According to PET-OMat-S (machine-learned potential), Al$_3$Cu$_2$Ag [C2] has a lowest optical phonon at the zone centre (negative if imaginary) of 78.38 cm⁻¹.

According to LDA, Pd2Pt2SiGe3 [Pm] has a density of states within about 0.4 eV of the Fermi level of 0.270 states/eV per atom and an energy of mixing from PdPtGe2 and PdPtSi2 in the Pmc21 structure of 8.005 meV/atom.

At the SCAN level, Bi$_7$Pt$_4$Sb [R3] shows a density of states within about 0.4 eV of the Fermi level of 0.286 states/eV per atom.

At the PBEsol level, the (0 1 0) facet of CdMgSe$_2$ [Pmn2$_1$] (8.5 Å slab) shows a calculated smallest direct gap of 2.111 eV.

At the PBEsol level, the (1 1 0) facet of NiCo$_2$Si$_6$ [Immm] (9.2 Å slab) (remark: doubtful) shows a density of states within about 0.2 eV of the Fermi level of 0.361 states/eV per atom.

At the r2SCAN+rVV10 level, the (0 0 1) facet of RhRuO$_4$ [P2$_1$/c] (5.1 Å slab) shows a work function of 5.54 eV.

According to MACE-MPA-0 (machine-learned potential), fcc Ni has a longitudinal speed of sound in a polycrystal of 6.195 km/s, a transverse speed of sound in a polycrystal of 3.261 km/s and an elastic Debye temperature of 489.3 K. When it is measured, the longitudinal speed of sound is 5480 m/s, the transverse speed of sound is 3000 m/s (298 K) and the Debye temperature is 440 K (calorimetric).

According to r2SCAN, a slab model of the (001) surface of NiY (~11 Å thick) has a density of states within about 0.2 eV of the Fermi level of 0.559 states/eV per atom.

According to PBE, CoZn$_2$Cd$_2$MgO$_6$ [Cm] has a calculated band gap of 0.00 eV.

At the PBE+D3(BJ) level, a sheet of WSTe [R3m] (4 layers) (remark: doubtful) shows a work function of 3.05 eV.

At the revTPSS level, MoWSe$_4$ [Pmma] shows a calculated smallest direct gap of 1.064 eV. When MoWSe4 (alloy, P63/mmc) is measured, the smallest direct gap is 1.56 eV (optical absorption at room temperature).

At the SCAN level, a neutral Te vacancy defect (6-fold site) in a sheet of SnSb$_2$Te$_4$ (relative to the pure elements, supercell of 28 atoms) (remark: doubtful: it includes the strain energy of another functional's geometry) shows a defect formation energy of 1.88 eV.

According to MACE-MPA-0 (machine-learned potential), Nb$_2$CO [R$\bar{3}$m] has an elastic constant C44 of 27.72 GPa.

According to PBEsol, AlY$_2$LaO$_6$ [Cmc2$_1$] (remark: doubtful) has a hole mass (harmonic mean over directions) of 2.021 m_e.

At the PET-OMAD-S (machine-learned potential) level, Ga$_2$PAs [P3m1] shows a volume of 21.4 Å³ per atom.

According to r2SCAN, SiGe [P3m1] has a volume of 21.4 Å³ per atom.

At the PW91 level, the (10$\bar{1}$0) facet of NiAs-type VP (5.4 Å slab) shows a calculated band gap of 0.00 eV.

At the r2SCAN level, the (0 1 0) facet of NbTa$_2$N$_3$ [Amm2] (8.8 Å slab) shows a density of states within about 0.2 eV of the Fermi level of 0.482 states/eV per atom.

At the PBEsol level, the (1 1 0) facet of AuIrMn$_2$ [P4/mmm] (4.0 Å slab) (remark: not the ground state) shows a mean distance to the nearest neighbour of 2.645 Å, a distance between the film's outermost nuclei of 2.203 Å and a shortest distance between two atoms of 2.592 Å.

According to r2SCAN, a neutral O self-interstitial in Rb$_2$O$_6$IBr [R3m] (relative to the pure elements, supercell of 30 atoms) has a defect formation energy of 1.74 eV.

At the PET-MAD-S 1.6 (machine-learned potential) level, a neutral W-on-Nb antisite defect in WNbS$_4$ [P$\bar{6}$m2] (relative to the pure elements, supercell of 24 atoms) (remark: doubtful: it includes the strain energy of another functional's geometry) shows a defect formation energy of 0.68 eV.

At the MACE-MPA-0 (machine-learned potential) level, the (1 1 0) facet of bcc V (16.7 Å slab) shows a surface energy of 2.50 J/m². Measurements on V (bcc, Im-3m) find a mean surface energy of 2.5 J/m².

At the rev-vdW-DF2 level, the (0 0 1) facet of rock-salt HfN (18.2 Å slab) shows a density of states within about 0.2 eV of the Fermi level of 0.316 states/eV per atom.

According to PBEsol, InYSc$_2$O$_6$ [R3] (remark: doubtful) has a hole mass (harmonic mean over directions) of 2.678 m_e.

At the PBE level, the (0 1 0) facet of Sn$_4$Cu$_3$Au [C2/m] (10.7 Å slab) shows a surface energy of 0.71 J/m².

At the PBE level, the (11-20) surface of PdPtTe2 [R3m] (4.0 Å film) shows a surface energy of 0.44 J/m².

According to PBEsol, a (001) film of TiSi2 (about 7 Å thick, with Mo for the outermost Si) has a calculated band gap of 0.00 eV.

According to HSE06, a (110) film of BN (about 8 Å thick) has an ionization potential of 7.51 eV.

At the PBE+D3(BJ) level, FeNbSe4 [P-6m2] shows a lattice constant a of 3.365 Å and a lattice constant c of 12.00 Å.

According to HSE06@PBE, a 2D sheet of SnGeSb$_4$Te$_8$ [C2/m] (1 layer thick) has an ionization potential of 4.86 eV.

At the r2SCAN level, the (11-20) surface of Sc3AlN4 [R-3m] (6.2 Å film) shows a calculated band gap of 1.53 eV.

According to LDA, Fe$_4$ScY [F$\bar{4}$3m] has a density of states within about 0.4 eV of the Fermi level of 0.937 states/eV per atom, a spin polarisation near the Fermi level of -7.62 % and a largest spin moment on one atom of 1.529 μB.